DFT results

Pt3Si (No. 221) | rev-vdW-DF2 | theoretical energy gap: 0.00 eV
La2NiCuSi4 (Amm2), -1.2% biaxial strain in the (001) plane | PBEsol+DMFT | theoretical energy gap: 0.00 eV
NpPd5Al2 (No. 139) | HSE06 (remark: not the ground state) | theoretical energy gap: 0.00 eV [observed: band gap = 0 eV (ZrNi2Al5 type, a metal, no gap)]
ScHf5 (No. 8), at a pressure of 1 GPa | OFR2 | theoretical energy gap: 0.00 eV
LaNiO3 (Imma), -1.5% biaxial strain in the (001) plane | PBEsol+DMFT | theoretical energy gap: 0.00 eV [observed: unstrained LaNiO3 (R-3c): band gap = 0 eV (a metal, no gap)]
CoAgInBi (No. 31), -2.25% uniaxial deformation along [100] | TM | theoretical energy gap: 0.00 eV
LiLa2NbO6 (P21/c), -1.2% biaxial strain in the (001) plane | HSE06 | theoretical energy gap: 5.22 eV
Pt3NiS8 (No. 166), biaxially strained by +2.4% in the (10-10) plane | PBEsol+DMFT | theoretical energy gap: 0.28 eV
CoNi3Cu2 (P-3m1) | HSEsol | theoretical energy gap: 0.00 eV
WMoS4 (P-6m2), P-6m2 order with 0% unlike pairs | BEEF-vdW | theoretical energy gap: 1.05 eV [observed: WMoS4 (alloy, P63/mmc): band gap = 1.4 eV (photoluminescence at ambient conditions)]
UCd2P2O10 (No. 12) | HSE06 | theoretical energy gap: 3.64 eV
Hf2S (No. 194), shear strain of +2.25% between the [0001] and [11-20] directions | HSE06 | theoretical energy gap: 0.00 eV
Mn2MoN (No. 160), under biaxial strain of +2% in the (11-20) plane, other dimensions fixed | HSE06 | theoretical energy gap: 0.00 eV
MgCdZn2S4 (R3m), +1.5% biaxial strain in the (0001) plane, other dimensions held | PBEsol | theoretical energy gap: 1.54 eV
NbTe4 (No. 124), +0.75% uniaxial deformation along [001] | HSE06 | theoretical energy gap: 0.00 eV [observed: unstrained NbTe4 (P4/mcc): band gap = 0 eV (metallic, no gap)]
TlHgF3 (No. 221) | r2SCAN (remark: doubtful: two programs disagree under PBEsol) | theoretical energy gap: 1.94 eV
Mg2In2S3Te2 (No. 164) | r2SCAN | theoretical energy gap: 1.51 eV
CoCu4Al2 (No. 107) | r2SCAN | theoretical energy gap: 0.00 eV
ZnInAlSeTe3 (No. 1) | r²SCANh | theoretical energy gap: 1.98 eV
ordered Hf0.8Zr0.2Mn (No. 123) | r2SCAN | theoretical energy gap: 0.00 eV
InAlO3 (R3c) | GW (G0W0 from HSE06) | theoretical energy gap: 4.81 eV
Rb2PbSb2 (Ibam) | rSCAN | theoretical energy gap: 0.46 eV
D019 Ti3Sn, +1.5% [0001] uniaxial strain, lateral dimensions fixed | r2SCAN | theoretical energy gap: 0.00 eV
Hf3PtS4Te4 (No. 10) | LDA | theoretical energy gap: 0.00 eV
Sb2SSe2 (P-3m1) | HSE06 | theoretical energy gap: 0.33 eV [observed: Sb2SSe2 (alloy, Pnma): band gap = 1.25 eV (nanostructure, optical absorption)]
Cu6AgAuZn4 (I4/mmm) | HSE06 | theoretical energy gap: 0.00 eV
CsAu (No. 221) | GW (G0W0 from PBE) | theoretical energy gap: 1.94 eV [observed: optical gap = 2.6 eV (optical absorption)]
C22Br14 (C2/m) | ωB97X | theoretical energy gap: 6.70 eV
La3SnN2 (No. 139) | M06-SX | theoretical energy gap: 0.00 eV
SrTa4O11 (No. 182), +2% uniaxial deformation along [1-100] | HSE03 | theoretical energy gap: 4.76 eV
Cu2GeP2 (I-42d), on the lattice of Cu2SiP2 | rSCAN | theoretical energy gap: 0.00 eV
RnF3 (No. 14), with the lattice vectors of XeF3 | r²SCAN+D3(BJ) | theoretical energy gap: 3.21 eV